Simulation summary

At the PBEsol level, orthorhombic PtSi (Pnma) shows an a-axis length of 5.585 Å, a unit-cell parameter b of 3.607 Å, a cell parameter along the c axis of 5.913 Å, a crystallographic density Dx of 12.44 g/cm3, an average nearest-neighbor distance of 2.421 Å and a shortest interatomic distance of 2.421 Å. Experimentally, PtSi (Pnma) has a = 5.93 Å (oP8, on the paper's own axes) and a density of 12.4 g/cm³ (orthorhombic, 298 K). At the rev-vdW-DF2 level, a bismuth-for-tin substitution in ordered Sn0.5Ge0.5S (Pmn2_1, orthorhombic) (Bi doping level: 25%) shows an a-axis length of 3.800 Å, a unit-cell parameter b of 11.02 Å, a cell parameter along the c axis of 4.357 Å, an average distance from the dopant site to its 3 nearest neighbors of 2.816 Å and a ΔV/V (per-atom volumes) of 0.224 %. According to PBE, a bismuth-for-germanium substitution in ordered Ge0.5Si0.5O2 (P2_12_12, orthorhombic) (substituted fraction x = 1/4) has an a-axis length of 4.344 Å, a unit-cell parameter b of 4.809 Å, a cell parameter along the c axis of 5.380 Å, an average distance from the dopant site to its 6 nearest neighbors of 2.163 Å and a ΔV/V (per-atom volumes) of 7.762 %. At the r2SCAN level, a carbon-for-nitrogen substitution in TaMoN (P4/nmm, tetragonal) (substituted fraction x = 1/8) shows an a-axis length of 3.089 Å, a cell parameter along the c axis of 7.819 Å, an average distance from the dopant site to its 6 nearest neighbors of 2.195 Å and a ΔV/V (per-atom volumes) of 0.357 %. According to PBEsol, silicon (R-3m, rhombohedral) (with -2% equibiaxial strain applied parallel to (111)) has an a-axis length of 3.766 Å and a cell parameter along the c axis of 9.506 Å. At the PBE level, Ti2AlC MAX phase (P63/mmc) shows an a-axis length of 3.066 Å and a cell parameter along the c axis of 13.74 Å. Measurements on it find a = 3.04, c = 13.6 Å (powder, XRD). At the rev-vdW-DF2 level, Pb4SSe2Te (Cm, monoclinic) shows an a-axis length of 12.10 Å, a unit-cell parameter b of 4.300 Å, a cell parameter along the c axis of 9.089 Å, a crystallographic density Dx of 8.049 g/cm3, an average nearest-neighbor distance of 2.851 Å and a cell angle beta (conventional cell) of 90.76 deg. According to PBE+D3(BJ), SbSI (Pnma) has an a-axis length of 8.435 Å, a unit-cell parameter b of 4.055 Å and a cell parameter along the c axis of 10.11 Å. Measurements on SbSI (Pnma) find a = 8.533, b = 4.104, c = 10.142 Å (powder, 300 K, synchrotron XRD, on the paper's own axes).